Calculated properties

crystal, symmetry, system, method, remark, result, lab value
WCaO4, "C2/c, No. 15", "S on the O site (S_O), site fraction 1/16", DD-r²SCANH, -, computed largest gap near EF 5.031 eV; computed highest occupied to lowest unoccupied eigenvalue gap 5.031 eV, -
Cu2SiO3, Cmc21, "Ga substituting for Si, 1 in 6", DFT (PBEsol), "doubtful: the moment doesn't fit the electron count, so bands are partly filled on this k-mesh", computed largest gap near EF 1.306 eV; computed highest occupied to lowest unoccupied eigenvalue gap 0.000 eV, -
CdMgSTe, "I212121, No. 24", "neutral Mg vacancy (V_Mg), 32 atoms per supercell", DFT (PBEsol), -, computed largest gap near EF 0.989 eV; computed highest occupied to lowest unoccupied eigenvalue gap 0.000 eV, -
SbAs3Te6, "P21/m, No. 11", "Si on the As site (Si_As) (site 1 of 3), site fraction 1/12", HSE06+D3(BJ), -, computed largest gap near EF 0.267 eV; computed highest occupied to lowest unoccupied eigenvalue gap 0.000 eV, -
SnTiO3, -, sheet, HISS, -, computed largest gap near EF 3.740 eV; computed highest occupied to lowest unoccupied eigenvalue gap 3.740 eV, -
wolframite-type MgMoO4, P2/c, "Ga substituting for Mo, 1 in 4", HSE06 hybrid DFT, -, computed largest gap near EF 1.211 eV; M_tot per cell 3 Bohr magnetons; maximum local spin moment 0.836 Bohr magnetons, "MgMoO4 (C2/m): optical gap = 4.97 eV (the energy at which the edge's Urbach tails converge, from 100 to 500 K, by optical absorption, on a single crystal)"
MgB7, "Imma, No. 74", "Ga on the B site (Ga_B) (site 5 of 5), site fraction 1/56", GW (G0W0@r²SCAN), -, computed largest gap near EF 1.860 eV; computed highest occupied to lowest unoccupied eigenvalue gap 1.860 eV, "undoped MgB7 (Imma): band gap = 1.9 eV (single crystal, UV-vis spectroscopy)"
Ag3AsS4, "Pmn21, No. 31", "W on the Ag site (W_Ag) (site 2 of 2), site fraction 1/12", HSE06 hybrid DFT, doubtful, computed largest gap near EF 0.931 eV, -
LiC2HO2, "P-1, No. 2", "N on the C site (N_C) (next to 1 H), site fraction 1/12", DFT (PBEsol), -, computed largest gap near EF 1.991 eV; computed highest occupied to lowest unoccupied eigenvalue gap 0.626 eV, -
SnCdRb2, "Cmcm, No. 63", "neutral Sn vacancy (V_Sn), 32 atoms per supercell", r2SCAN meta-GGA, "doubtful: the moment doesn't fit the electron count, so bands are partly filled on this k-mesh", computed largest gap near EF 0.232 eV; computed highest occupied to lowest unoccupied eigenvalue gap 0.000 eV, -
Mg3N2, "Ia-3, No. 206", "Ru on the Mg site (Ru_Mg), site fraction 1/24", r²SCAN+D3(BJ), doubtful, computed largest gap near EF 1.244 eV, undoped Mg3N2 (Ia-3): band gap = 2.8 eV
Sr2TeH2, "I4/mmm, No. 139", "I on the Te site (I_Te), site fraction 1/9", r2SCAN meta-GGA, -, computed largest gap near EF 2.026 eV; computed highest occupied to lowest unoccupied eigenvalue gap 0.000 eV, -
Se36S17I, "C2, No. 5", -, HSE06+D3(BJ), -, computed largest gap near EF 0.750 eV; maximum local spin moment 0.213 Bohr magnetons, -
SnSb4Se7, "P21/m, No. 11", -, HSE12, -, computed largest gap near EF 0.858 eV; computed highest occupied to lowest unoccupied eigenvalue gap 0.858 eV, -
CuBaP2O7, "P-1, No. 2", -, HSE06 hybrid DFT, -, computed largest gap near EF 3.952 eV; computed highest occupied to lowest unoccupied eigenvalue gap 3.952 eV; maximum local spin moment 0.800 Bohr magnetons, -
Si, "P21/m, No. 11", "neutral Si vacancy (V_Si) (site 1 of 9), 36 atoms per supercell", HISS, "doubtful: the cell, or its vacuum, may be too small for this result", computed largest gap near EF 1.602 eV; computed highest occupied to lowest unoccupied eigenvalue gap 1.602 eV, "undoped Si (diamond cubic, Fd-3m): band gap = 1.12 eV (300 K, absorptance spectroscopy with Tauc analysis)"